DFT results

Formula; Symmetry; Case; Method; Remark; Result; expt.
As₂GaIn; P3m1; -; vdW-DF2; -; atomic volume 29 Å^3/atom; -
cubic Sn₃Y; -; -1.2% axial strain in the [111] direction; DFT-r2SCAN; doubtful; N(E) within ~0.2 eV of EF 0.465 states/eV per atom; -
Al₂AsSb; P4̄m2; -; RPBE+D3; -; "transverse sound velocity vt of the polycrystalline aggregate 2.941 km s⁻¹; θD^el 327.2 K"; -
HfN₂Ti; P4/mmm; at a pressure of 2 GPa; PET-OMat-S (machine-learned potential); -; atomic volume 11 Å^3/atom; -
InN₄Sc₂Y; Cccm; -; DFT-PBE; -; harmonic mean of the directional hole effective masses 0.369 m0; -
SSe₄Sn₅; Immm; -; DFT-r2SCAN; -; "ρ_calc 5.851 g/cm³; mean NN distance 2.971 Å; lattice constant a 4.226 Å; unit cell dimension b 5.983 Å; c-axis lattice parameter 21.13 Å; mean Sn-site bond distance (CN = 6) 2.990 Å"; -
Al₄Au; Ccce; -; PET-OMat-S (machine-learned potential); -; atomic volume 18 Å^3/atom; -
WMoN2; Pmc21; -2.4% biaxial strain in the (010) plane; DFT (LDA); -; N(E) within ~0.2 eV of EF 0.422 states/eV per atom; -
Al₃Cu; P4/mmm; -; EAM (force field); -; min. optical phonon freq. at Γ (imag. as negative) 124.5 1/cm; -
bismuth antimonide; R3m; (112̄0)-plane biaxial strain: +4.5%; DFT-PBEsol; -; "elastic strain energy 27.73 meV atom⁻¹; half-trace of the in-plane stress tensor (compression negative) 2.839 GPa"; -
alpha-iron; -; -; DFT (LDA); -; net spin moment 2.2 μB/atom; saturation moment per atom = 2.22 μB (magnetization)
L12 MnNi₃; Pm3̄m; -; MEAM (force field); -; atomic volume 11 Å^3/atom; volume = 11.60 Å³/atom (diffraction)
Ge₂N₈Si₃Sn; C2/m; +2.4% axial strain in the [100] direction; DFT-PBEsol; -; min. optical phonon freq. at Γ (imag. as negative) 109.5 1/cm; -
CdO₆Sn₅; Pm; -; rVV10; -; "lattice constant a 5.935 Å; unit cell dimension b 3.447 Å; c-axis lattice parameter 10.93 Å; ρ_calc 6.041 g/cm³; mean NN distance 2.163 Å; lattice angle β of the conventional cell 99.78 degrees"; -
STe₃Zn₄; Cm; -; DFT-r2SCAN; -; CBM effective mass 0.17 m0; -
FeB-type MnB; Pnma; +2% uniaxial strain along [100]; PW91; -; "N(E) within ~0.2 eV of EF 0.510 states/eV per atom; electron spin polarization in an energy window around EF 29.55 %; highest spin magnetic moment among all atomic sites 1.954 Bohr magnetons"; -
Sr2VNbO6; P4/mmm; -; LAK; -; net spin moment 0.2 μB/atom; -
GaO₆Sc₃; R3; -; DFT-PBE; -; computed direct band gap 4.558 eV; -
HfMnO₃; R3̄; -; DFT-PBEsol; -; computed band gap 2.2 eV; -
CuLi₂NaSe₄Ti; P4̄2m; (001)-plane biaxial strain: -2%; PET-MAD-S 1.6 (machine-learned potential); -; atomic volume 24 Å^3/atom; -
Ge₃Si₇; Cm; -0.8% axial strain in the [010] direction; GFN1-xTB (tight binding); doubtful: the gap is so narrow that the bands may be inverted; harmonic mean of the directional hole effective masses 0.236 m0; -
CuVOTe; P4/nmm; +1% biaxial strain in the (001) plane, other dimensions held; MACE-MPA-0 (machine-learned potential); -; "elastic strain energy 1.453 meV atom⁻¹; half-trace of the in-plane stress tensor (compression negative) 1.344 GPa"; -
K2Li8TaNbO10; P1; -; DFT (LDA); -; atomic volume 10 Å^3/atom; -
LaO₂SV; P4/mmm; -; DFT-PBEsol; doubtful; highest spin magnetic moment among all atomic sites 0.931 Bohr magnetons; -
tantalum nitride; P6₃mc; -; DFT-PBEsol; -; atomic volume 13 Å^3/atom; TaN (P6/mmm): volume = 11.31 Å³/atom (diffraction)
CsCl-type cesium bromide; -; -; DFT-PBEsol; -; computed direct band gap 4.130 eV; band gap = 7.3 eV
CdMnSe₂; Cm; uniaxial strain ∥ [001]: +2.25%, transverse dimensions constant; DFT-r2SCAN; -; net spin moment 0.0 μB/atom; -
silver(III) oxide; Fdd2; +1.6% axial strain in the [001] direction; DFT-PBE; -; atomic volume 13 Å^3/atom; unstrained Ag2O3 (Fdd2): volume = 12.36 Å³/atom (diffraction)
Cr₂KNaSe₄; C2/m; antiferromagnetic order between adjacent (100) planes; HSEsol; -; net spin moment 0.0 μB/atom; -
Fe₃Ni₂; Fmmm; (001)-plane biaxial strain: -0.5%; MACE-MPA-0 (machine-learned potential); -; atomic volume 12 Å^3/atom; -
AlIn₃N₆Sc₂; Pmm2; -; DFT-PBEsol; -; "lattice constant a 3.173 Å; unit cell dimension b 4.543 Å; c-axis lattice parameter 9.552 Å; ρ_calc 6.578 g/cm³; mean NN distance 2.200 Å; shortest Sc nearest-neighbour distance 2.154 Å"; -
aluminum nitride; -; 2D slab; rev-vdW-DF2; without LO-TO splitting; top zone-centre optical mode 863 1/cm; -